According to HSE06+D3(BJ), NbSe₂IBr (space group P1̄, #2) has a computed band-gap energy of 1.69 eV.
According to N12-SX, TeSeO₆ (space group R3̄, #148) (uniaxial [0001] strain of +2.4%) has a computed band-gap energy of 2.42 eV.
According to HSE06 hybrid DFT, AGSe (space group P4̄m2, #115) (uniaxial [110] strain of +0.8%) has a computed band-gap energy of 0.92 eV. In the lab, unstrained AgGaSe2 (I-42d) shows a band gap of 1.8 eV (powder, optical band gap).
At the r²SCAN+D3(BJ) level, AsNS₂F₆ (space group C2/m, #12) shows an a-axis lattice constant of 9.390 Å, a c-axis lattice parameter of 5.202 Å, a density ρ of 2.870 g cm⁻³, an average nearest-neighbor distance ⟨dNN⟩ of 1.665 Å, a lattice parameter β (conventional cell) of 90.73 deg and a shortest bond length from As to its first coordination sphere of 1.736 Å. Measurements on it find a = 9.554, b = 6.597, c = 5.302 Å (single crystal, 293 K, single-crystal X-ray diffraction, on the paper's own axes) and a density of 2.66 g/cm³ (monoclinic, single crystal, 293 K, X-ray density, X-ray diffraction).
According to DFT (PBEsol), Fr₃At₂IBr₃Cl₃ (space group Cm, #8) (remark: without LO-TO splitting) has a highest phonon wavenumber at q = 0 (without LO–TO splitting) of 239 cm-1.
At the r²SCAN+D3(BJ) level, NbTe₂IBr (space group P1̄, #2) shows a formation energy per atom of -0.70 eV atom⁻¹.
According to DFT (PBEsol), Ta₂GeP (space group Pc, #7) has a volume per atom of 16.4 Å³ per atom.
At the r2SCAN meta-GGA level, MoV₄ (space group R3̄m, #166) (external pressure of 12 GPa) shows an a-axis lattice constant of 4.178 Å, a c-axis lattice parameter of 12.88 Å, a density ρ of 7.664 g cm⁻³, an average nearest-neighbor distance ⟨dNN⟩ of 2.540 Å, a shortest bond length from V to its first coordination sphere of 2.528 Å and a longest V bond length in the first coordination shell of 2.990 Å.